First-principles data

Crystal, Symmetry, Functional, Mean atomic volume [A^3/atom], measured
hexagonal Hf₂TlC (hafnium thallium carbide), P6₃/mmc, r2SCAN meta-GGA, 17.8, -
rhombohedral CsSiI₃, R3m, r2SCAN+rVV10, 41.0, -
monoclinic Sc₃Se₄ (scandium selenide), C2/m, r2SCAN+rVV10, 22.6, -
tetragonal CaMgFe₃Si₃N₈, P4̄, r2SCAN meta-GGA, 11.1, -
orthorhombic NOF, P2₁2₁2₁, HSE06+D3, 16.5, -
rhombohedral Y-Mo-Ru compound Y₂MoRu₃, R3̄m, r2SCAN meta-GGA, 18.2, -
trigonal GeSiB₃₈As₃₈, P3, HSE06 hybrid DFT, 13.8, -
hexagonal Mg₁₃GeO₁₂, P6₃/mmc, r2SCAN meta-GGA, 9.9, -
monoclinic RhSbAs, P2₁/c, r2SCAN meta-GGA, 19.7, -
tetragonal Li₃Mg₂Pt₃CdBi₃, I4̄m2, r2SCAN meta-GGA, 18.7, -
tetragonal RbKNaAlH₂F₄, P4₂/mmc, r2SCAN meta-GGA, 13.7, -
orthorhombic ZnIn₂SnN₄ (zinc indium tin nitride), Pmn2₁, r2SCAN+rVV10, 14.4, -
pyrochlore Lu2Ti2O7, Fd-3m, DFT (PBEsol), 11.2, -
orthorhombic MnO₂ (manganese oxide), Pbcn, r2SCAN+U, 9.1, MnO2 (P42/mnm): volume 9.24 Å³/atom (diffraction)
monoclinic Ba₃WO₆ (barium tungsten oxide), C2/c, r2SCAN+U, 16.3, -
cubic Ca-Tl-In compound Ca₂TlIn, Fm3̄m, r2SCAN meta-GGA, 28.6, -